PdHBr6 [C2/m] | r²SCAN+D3(BJ) | calculated E_g: 0.00 eV
GaBN2 [P-6m2], at 3 GPa | PBEsol+D3+SOC | calculated E_g: 1.18 eV
Ti3VO8 [Immm], +0.75% biaxial strain in the (100) plane | HSE06 hybrid DFT | calculated E_g: 2.29 eV
BaHfAsPO8 [Cm], +1.6% biaxial strain in the (100) plane | B3LYP | calculated E_g: 6.63 eV
Li2RhO3 (lithium rhodate(IV)) [Immm], on the lattice of Li2TaO3 | PBEsol+DMFT | calculated E_g: 0.00 eV
GaSCl [R3m], on the lattice of AlSCl | M06-HF | calculated E_g: 9.82 eV
SnSb4Te7 [P-3m1] | HSE06 hybrid DFT | calculated E_g: 0.43 eV
AgAlTe2 [Pna21] | r²SCAN+rVV10 | calculated E_g: 1.78 eV [expt.: AgAlTe2 (chalcopyrite, I-42d): band gap 2.27 eV (direct)]
Al5N3As2 [R3m] | HSE06 hybrid DFT | calculated E_g: 0.00 eV
3R-tantalum disulphide [R3m], +1% uniaxial strain along [1-100] | vdW-DF-C09 | calculated E_g: 0.00 eV
ZnAl5 [Pmma] | HSE06 hybrid DFT | calculated E_g: 0.00 eV
Sc2C3N6 [R-3c], at 2.5 GPa | M06-HF | calculated E_g: 10.63 eV
Sc3InN4 [R3m], +2.4% biaxial strain in the (0001) plane | GW (G₀W₀@r²SCAN) | calculated E_g: 2.58 eV
CuBSSe [Cc] | M05-2X | calculated E_g: 4.83 eV
BaCu4Se3 [Cmcm], +1.5% biaxial strain in the (100) plane | BEEF-vdW | calculated E_g: 0.00 eV
In8N3As4P [P3m1] | HSE06 hybrid DFT | calculated E_g: 0.00 eV
CuLiRbAs [P2_1/m], +1% biaxial strain in the (001) plane | evGW0@PBEsol | calculated E_g: 1.00 eV
Ba4AsTe3 [Pm-3m], on the lattice of Ba4AsSe3 | rMS-RPBEl | calculated E_g: 0.00 eV
WPtS4 [C2/m] | r²SCAN+rVV10 | calculated E_g: 0.00 eV
Sc4Sb2SiP [P-3m1] | HSE06 hybrid DFT | calculated E_g: 0.00 eV
Al2NbTa2W3 [Pm] | PBEsol+DMFT | calculated E_g: 0.00 eV
MnP-type NiSi [Pnma], +5.4% shear strain between [001] and [100] | HSE06 hybrid DFT | calculated E_g: 0.00 eV [expt.: unstrained NiSi (Pnma): band gap 0 eV (a metal, no gap)]
VZrHfSe6 [R3] | rVV10 | calculated E_g: 0.00 eV
Ta3FeCo7Sn [R3m] | PBEsol+DMFT | calculated E_g: 0.00 eV
γ-tungstia | DFT (PBEsol) | calculated E_g: 1.46 eV [expt.: band gap 2.7 eV (indirect)]
PbCa2Cl6 [P-31m] | HSE06+D3 | calculated E_g: 5.09 eV
Cr2MnSiSe6 [R3], -1% biaxial strain in the (0001) plane | PBEsol+DMFT | calculated E_g: 0.36 eV
Ti3RuZn2 [P4/mmm], +2% uniaxial strain along [001] | HSE06 hybrid DFT | calculated E_g: 0.00 eV
C6N4 [P21/c], -0.8% biaxial strain in the (010) plane | MVS | calculated E_g: 2.33 eV
IrTi2WO8 [Cmm2], at 15 GPa | DFT (PBEsol) | calculated E_g: 0.00 eV
Hf3Ge2 [P4/mbm], +2.25% shear strain between [001] and [110] | DFT (PBEsol) | calculated E_g: 0.00 eV [expt.: unstrained Hf3Ge2 (P4/mbm): band gap 0 eV (metallic, no gap)]
Ta2Si2CGe3 [Cmm2] | DFT (PBEsol) | calculated E_g: 0.00 eV